{"compound": "SnSi5", "space_group": "P3m1", "method": "r2SCAN", "mean atomic volume [Å³ per atom]": 22}
{"compound": "MgZn6O7", "space_group": "R3m", "method": "SevenNet-0+D3(BJ) (machine-learned potential)", "mean atomic volume [Å³ per atom]": 12}
{"compound": "ScLuO3", "space_group": "P3m1", "system": "+1.6% biaxial strain in the (0001) plane", "method": "PBE", "mean atomic volume [Å³ per atom]": 12}
{"compound": "InGaBi2", "space_group": "P4/mmm", "method": "PW91", "mean atomic volume [Å³ per atom]": 28}
{"compound": "NaSr2OsS6", "space_group": "Fm-3m", "system": "6 GPa", "method": "PBE", "mean atomic volume [Å³ per atom]": 21}
{"compound": "In3Au3GaSb", "space_group": "R3m", "method": "PBE", "mean atomic volume [Å³ per atom]": 24}
{"compound": "CuPt-ordered Ga2PAs", "system": "+3% uniaxial strain parallel to [0001]", "method": "GFN1-xTB (tight binding)", "mean atomic volume [Å³ per atom]": 24}
{"compound": "Ru7Pt3", "space_group": "Amm2", "system": "-2.4% uniaxial strain parallel to [001]", "method": "PET-MAD-S 1.6 (machine-learned potential)", "mean atomic volume [Å³ per atom]": 14}
{"compound": "CaLaTi2O6", "space_group": "Fm-3m", "system": "at 6 GPa", "method": "PBE+U+SOC", "mean atomic volume [Å³ per atom]": 12}
{"compound": "copper", "method": "PBE", "mean atomic volume [Å³ per atom]": 12, "measured": "volume 11.81 Å³/atom (diffraction)"}
{"compound": "Ru5Ni3", "space_group": "Pmm2", "system": "-2.4% biaxial strain in the (001) plane", "method": "PBEsol", "mean atomic volume [Å³ per atom]": 12}
{"compound": "In6PAs5", "space_group": "P3m1", "method": "PET-OMAD-S (machine-learned potential)", "mean atomic volume [Å³ per atom]": 28}